DFT results

* Li2ZrCoCu2Al3 [Amm2]: DFT (r2SCAN) atomic volume 14.5 Å³/atom
* ordered In0.2Al0.8P [Cm, #8], Se_P (site 2 of 5), 20% Se doping: hybrid DFT (HSE06) theoretical maximum gap around the Fermi energy 2.051 eV, theoretical HOMO-LUMO gap 0.000 eV
* Al2AsSb [Pm], Cd substituting for Al (site 5 of 6), 16.7% Cd: DFT (r2SCAN) cell parameter a 7.243 Å, unit-cell edge length b 4.158 Å, lattice parameter c 10.56 Å, ⟨dNN⟩ (dopant site, 4-fold coordination) 2.755 Å, ΔV/V (per-atom volumes) 1.591 %
* Co2GeNi2Pd2Si2 [Pm, #6]: SOGGA atomic volume 12.0 Å³/atom
* Cr2O7Si2 [C2/m, #12], Sn_Cr, sublattice concentration 1/6: GW (G0W0@r2SCAN) (remark: not the ground state) theoretical HOMO-LUMO gap 1.751 eV
* Sr2CdAsSb [Cmc21], Se substituting for Sb, 1 in 6: DFT (LDA) (remark: doubtful: it includes the strain energy of another functional's geometry) energy of substitution -0.74 eV
* BaGaSnH [P3m1], (11-20) surface, 4.5 Å film: HISS+SOC theoretical minimum direct energy gap 1.141 eV
* Ir5Nb4 [I4/mmm, #139]: DFT (r2SCAN) atomic volume 15.8 Å³/atom
* InO4V-V: sX-LDA theoretical maximum gap around the Fermi energy 3.069 eV, theoretical HOMO-LUMO gap 3.069 eV
* Bi2MoO6 [P4_2/mnm, #136], Nb_Mo, sublattice concentration 1/4: r2SCAN+rVV10 energy of substitution -1.71 eV
* BaScAgS2Se [Cmcm], (110) surface, 3.8 Å film: hybrid DFT (HSE06) theoretical bandgap energy 1.98 eV
* Ir2CoAl, (11-20) film, about 8 Å thick: hybrid DFT (HSE06) (remark: doubtful) work function 4.46 eV
* GeNi6Pt [P-6m2, #187]: HISS mean density of states in a window of roughly ±0.4 eV centred on EF 0.335 states/eV per atom, spin polarization ratio near the Fermi energy -31.04 %, largest atomic spin magnetic moment 0.909 μB
* BiC6N12Y3 [R3, #146]: DFT (PBEsol) atomic volume 16.4 Å³/atom
* MgCd2Zn3S6 [Cm], neutral F interstitial, 36-atom cell, from the pure elements: DFT (LDA) (remark: doubtful: it includes the strain energy of another functional's geometry) formation energy -2.38 eV
* CoGe3La [I4mm, #107]: DFT (r2SCAN) cell parameter a 4.342 Å, lattice parameter c 9.846 Å, ρ 7.436 g/cc, mean nearest-neighbour distance 2.488 Å, min. internuclear distance 2.294 Å; vs measured: a = 4.351, c = 9.872 Å (tetragonal BaNiSn3 type, 300 K, powder X-ray diffraction)
* BrGeN3 [P2_1/m, #11]: DFT (PBEsol) average high-frequency dielectric constant 4.822, polarization-averaged long-wavelength refractive index 2.196
* NiAu4Cu2 [I4/mmm], neutral Ni vacancy, 28-atom cell, from the pure elements: vdW-DF-cx (remark: doubtful: it includes the strain energy of another functional's geometry) formation energy 0.82 eV
* ordered AlAs0.75Sb0.25 [Cm, #8]: hybrid DFT (HSE06) theoretical maximum gap around the Fermi energy 1.817 eV, theoretical HOMO-LUMO gap 1.817 eV
* Mn6Mo2Si3W [C2/m, #12]: hybrid DFT (HSE06) mean density of states in a window of roughly ±0.4 eV centred on EF 0.150 states/eV per atom, G_VRH 175.7 GPa, VRH-averaged elastic modulus E 438.5 GPa, highest zone-center phonon frequency of the computed cell 365.1 cm^-1, enthalpy of mixing ΔH_mix from the P4/mmm end members WMn2Si and MoMn2Si 0.628 meV atom⁻¹, isotropic Poisson ratio (VRH) 0.248
* (001) Al5S8 surface [F-43m, #216], 14.7 Å slab: r2SCAN+D3(BJ)-ATM mean density of states in a window of roughly ±0.2 eV centred on EF 0.380 states/eV per atom
* Ta3WCo8 [P3m1]: SG4 mean density of states in a window of roughly ±0.4 eV centred on EF 1.469 states/eV per atom
* (111) PPd2 surface [Fm-3m, #225], 9.8 Å slab: r2SCAN+D3(BJ)-ATM work function 4.33 eV
* Hf2GaN [P63/mmc], neutral O interstitial, 32-atom cell: DFT (PBEsol) mean density of states in a window of roughly ±0.4 eV centred on EF 0.297 states/eV per atom
* (100) FLaPRh surface [P4/nmm, #129], 3.9 Å slab: DFT (r2SCAN) mean density of states in a window of roughly ±0.2 eV centred on EF 0.383 states/eV per atom
* (110) RuSc2Sn surface [P4/mmm, #123], 6.8 Å slab: SCAN+rVV10 theoretical bandgap energy 0.00 eV
* BiPt2Te3 [P-3m1, #164], Sb_Bi, sublattice concentration 1/6: r2SCAN+D3(BJ)+SOC (remark: doubtful: it includes the strain energy of another functional's geometry) energy of substitution -0.06 eV
* Ge6Hf2Ta [C222, #21]: PET-OMAD-S (machine-learned potential) atomic volume 16.7 Å³/atom
* ordered Hg0.25Zn0.75Te [Pm, #6], neutral Vac_Te (site 4 of 4), 32 atoms per supercell, pure elements as reference: DFT (PBEsol) formation energy 1.58 eV
* Mo2Ta3W3 [Amm2, #38], Sc_Ta (next to 2 Mo, 2 Ta and 4 W), sublattice concentration 1/12: hybrid DFT (HSE06) mean density of states in a window of roughly ±0.4 eV centred on EF 0.568 states/eV per atom
* C4HgMnN4S4 [P1, #1]: PBEsol+DMFT largest long-lived d-shell local moment in the paramagnetic state 4.708 μB, max. d-shell μ_inst 4.740 μB
* (11-20) Ba4CuPdZn2 surface [P-6m2, #187], 11.2 Å slab: DFT (r2SCAN) work function 2.50 eV